{"compound": "Al₂SnS", "space_group": "I-42d", "method": "WC", "m_h* (harmonic average over directions) [m_e]": 0.986}
{"compound": "palladosilicide (dipalladium silicide)", "system": "+0.75% [11-20] uniaxial strain", "method": "HSE06 hybrid DFT", "calculated band gap [eV]": 0.00, "experimental value": "unstrained Pd2Si (P-62m): band gap 0 eV (a metal, no gap)"}
{"compound": "zinc-blende mercury oxide", "method": "MACE-MPA-0 (machine-learned potential)", "enthalpy of formation [eV per atom]": -0.31, "experimental value": "HgO (montroydite, Pnma): formation enthalpy -21.7 kcal/mol, or -0.471 eV/atom (red form)"}
{"compound": "ordered Zr₀.₅Ti₀.₅NiSi", "space_group": "P-4m2", "method": "N12", "enthalpy of formation [eV per atom]": -0.83}
{"compound": "LiAg₃", "space_group": "Pm-3m", "system": "using the PtAg₃ cell parameters", "method": "r2SCAN meta-GGA", "calculated band gap [eV]": 0.00}
{"compound": "Fe₁₃Ge₃", "space_group": "Pm-3m", "system": "+0.75% biaxial strain parallel to (001)", "method": "r2SCAN meta-GGA", "remark": "doubtful", "volume per atom [Å^3/atom]": 12.0}
{"compound": "Cs₂InCrI₆", "space_group": "Fm-3m", "method": "r2SCAN50", "remark": "not the ground state", "net spin moment [μB per atom]": 0.30}
{"compound": "ZnCdMnNbO₆", "space_group": "P1", "system": "FM state", "method": "r2SCAN meta-GGA", "lattice parameter along the a axis [Å]": 5.169, "b-axis length [Å]": 5.340, "lattice constant c [Å]": 5.451, "calculated density [g/cm^3]": 6.192, "⟨d_NN⟩ [Å]": 1.948}
{"compound": "rubidium cobalt trifluoride (RbCoF₃)", "space_group": "P4/mmm", "system": "using the KCoF₃ cell parameters", "method": "DFT (PBEsol)", "remark": "doubtful: it relaxed to a cell whose proportions differ from the given one's by over 8%", "near-Fermi-level density of states (DOS, window half-width ≈ 0.4 eV) [states/eV per atom]": 0.679, "maximum atom-resolved spin moment [μB]": 2.515, "experimental value": "unstrained RbCoF3 (phase not stated): ordered moment 3 μB (for Co, 4.2 K)"}
{"compound": "Sn8GePb7", "space_group": "P-4", "method": "PET-OMat-S (machine-learned potential)", "volume per atom [Å^3/atom]": 38.9}
{"compound": "Pt₃TeSSe₄", "space_group": "P3m1", "method": "r2SCAN+D3(BJ)", "enthalpy of formation [eV per atom]": -0.42}
{"compound": "ordered EuMg₀.₂₅Zn₀.₇₅Ge", "space_group": "Imm2", "method": "r2SCAN meta-GGA", "net spin moment [μB per atom]": 2.34}
{"compound": "BaAl2TiO6", "space_group": "R3", "system": "R3 order with 33% unlike pairs", "method": "HSE06 hybrid DFT", "calculated band gap [eV]": 1.99}
{"compound": "ZrRuCoIn", "space_group": "F-43m", "method": "HISS", "remark": "doubtful", "calculated band gap [eV]": 0.38}
{"compound": "1T-platinum(IV) selenide", "space_group": "P-3m1", "system": "+0.75% biaxial strain parallel to (0001)", "method": "DFT-LDA", "lowest zone-center optical phonon frequency (negative if imaginary) [cm⁻¹]": 162.2}
{"compound": "ZnPtF₆", "space_group": "R-3", "system": "using the NiPtF₆ cell parameters", "method": "DFT (PBEsol)", "⟨d_NN⟩ [Å]": 1.947, "mean distance d_avg of the 6 nearest atoms from the Zn site [Å]": 2.012}
{"compound": "C₁₀H₁₅N₃S₈", "space_group": "P1", "method": "r2SCAN+D4", "calculated minimum direct band gap [eV]": 1.786}
{"compound": "tialite (aluminium titanate)", "method": "HISS", "calculated band gap [eV]": 5.72}
{"compound": "Y₆WO₁₂", "space_group": "R-3", "system": "+1% [0001] uniaxial strain", "method": "HSE06 hybrid DFT", "volume per atom [Å^3/atom]": 13.5, "experimental value": "unstrained Y6WO12 (R-3): volume 13.45 Å³/atom (diffraction)"}
{"compound": "Nb4ReMo", "space_group": "Cmmm", "system": "at 4.5 GPa", "method": "DFT (PBEsol)", "volume per atom [Å^3/atom]": 16.2}
{"compound": "VMo₃S₇Te", "space_group": "P3m1", "system": "using the TaMo₃S₇Te cell parameters", "method": "rev-vdW-DF2", "near-Fermi-level density of states (DOS, window half-width ≈ 0.4 eV) [states/eV per atom]": 0.258, "spin polarisation in the vicinity of the Fermi level [%]": -14.79, "maximum atom-resolved spin moment [μB]": 0.614}
{"compound": "Ni₈Ga", "space_group": "I4/mmm", "method": "PET-OMat-S (machine-learned potential)", "elastic stiffness c44 [GPa]": 114.5, "Poisson's ratio ν_H in the Hill approximation": 0.318, "isotropic aggregate V_P [km/s]": 5.789, "aggregate shear-wave velocity V_S [km/s]": 2.989, "Debye temperature from elastic constants [K]": 447.5}
{"compound": "AgCo₄Ni₃", "space_group": "C2/m", "method": "r2SCAN meta-GGA", "net spin moment [μB per atom]": 1.18}
{"compound": "Li₂ScGaSe₂Te₂", "space_group": "P1", "method": "PET-OMAD-S (machine-learned potential)", "remark": "without LO-TO splitting", "maximum zone-center phonon frequency (no LO-TO splitting) [cm⁻¹]": 409}
{"compound": "CaPb₂S₃", "space_group": "P-3m1", "method": "DFT-LDA", "enthalpy of formation [eV per atom]": -1.17}
{"compound": "NiAg₂CuAl₄", "space_group": "P3m1", "method": "PET-OMat-S (machine-learned potential)", "remark": "without LO-TO splitting", "maximum zone-center phonon frequency (no LO-TO splitting) [cm⁻¹]": 317}
{"compound": "ScHSSe", "space_group": "Cmc2₁", "system": "under biaxial strain of +3% in the (010) plane, other dimensions fixed", "method": "r2SCAN+D3(BJ)", "⟨d_NN⟩ [Å]": 2.041, "shortest S–neighbor distance in the first coordination shell [Å]": 2.612, "distance from sulfur to the furthest atom in its first coordination sphere [Å]": 2.630}
{"compound": "BiTeF", "space_group": "P63mc", "method": "r2SCAN+D3(BJ)", "elastic stiffness c13 [GPa]": 20.24, "elastic stiffness c33 [GPa]": 36.75, "elastic stiffness c44 [GPa]": 3.20, "Poisson's ratio ν_H in the Hill approximation": 0.361}
{"compound": "MoAu₇", "space_group": "P-6m2", "method": "EAM (force field)", "volume per atom [Å^3/atom]": 17.1}
{"compound": "Co₂Rh₅Pt", "space_group": "I4/mmm", "method": "r2SCAN meta-GGA", "near-Fermi-level density of states (DOS, window half-width ≈ 0.2 eV) [states/eV per atom]": 0.905, "spin polarisation in the vicinity of the Fermi level [%]": -31.20, "maximum atom-resolved spin moment [μB]": 2.187}
{"compound": "ordered Ba₀.₅Sr₀.₅Cl₂", "space_group": "P4/mmm", "system": "+0.8% biaxial strain parallel to (110)", "method": "HSE06 hybrid DFT", "calculated minimum direct band gap [eV]": 6.472, "m_h* (harmonic average over directions) [m_e]": 1.106, "strain energy E_s [meV/atom]": 0.963, "mean in-plane normal stress in the tension-positive convention [GPa]": 0.546}
{"compound": "Ta₂Si₃", "space_group": "C2/m", "system": "using the Ta₂Al₃ cell parameters", "method": "r2SCAN meta-GGA", "near-Fermi-level density of states (DOS, window half-width ≈ 0.2 eV) [states/eV per atom]": 0.317}